Calculated properties

Compound, Symmetry, System, Functional, Volume [Å³ per atom], expt.
Sr₂HgP₂ (strontium mercury phosphide), "Ibam, orthorhombic", -, PBE+D3, 27.1, -
intermetallic La₂PtAuAl₆, "Cm, monoclinic", pressure: 4 GPa, SevenNet-0 (machine-learned potential), 20.0, -
Ta₃NbC₄ (tantalum niobium carbide), "Cmmm, orthorhombic", -, DFT (r2SCAN), 11.2, -
NiAuCo2In2, P3m1, -, BLYP, 16.0, -
PbSnS₂ (lead tin sulfide), "R3̄m, rhombohedral", -, DFT (PBEsol), 24.6, -
Sn₃Ge₃Si₄, "Imm2, orthorhombic", -, MACE-MPA-0 (machine-learned potential), 25.2, -
RbKH2, P4/mmm, -, PET-OMAD-S (machine-learned potential), 24.2, -
HgMg3S4, Pm, at 4.5 GPa, PET-MAD-S 1.6 (machine-learned potential), 22.0, -
Hg₂SO₄, "P2/c, monoclinic", -3% (001) biaxial strain, rev-vdW-DF2, 16.7, unstrained Hg2SO4 (P2/c): volume 16.61 Å³/atom (diffraction)
Ga3Al2As4Sb, R3m, +0.8% biaxial strain in the (0001) plane, DFT (PBEsol), 24.2, -
Ga₂NAs, "Cm, monoclinic", -, vdW-DF-cx, 17.1, -
BaMnIn₄O₈ (barium manganese indium oxide), "Imm2, orthorhombic", -, PBE+U, 16.5, -
Hf2ZrNbO8, Amm2, +0.75% uniaxial strain along [100], PET-OMat-S (machine-learned potential), 11.2, -
Zn2GeSiN4, Pc, +0.75% biaxial strain in the (001) plane, SevenNet-0 (machine-learned potential), 11.2, -
LaCuOTe, "P4/nmm, tetragonal", -, DFT (PBE), 20.7, -
GeHfO₄, "P321, trigonal", -, DFT (PBEsol), 21.4, GeHfO4 (I41/a): volume 10.34 Å³/atom (diffraction)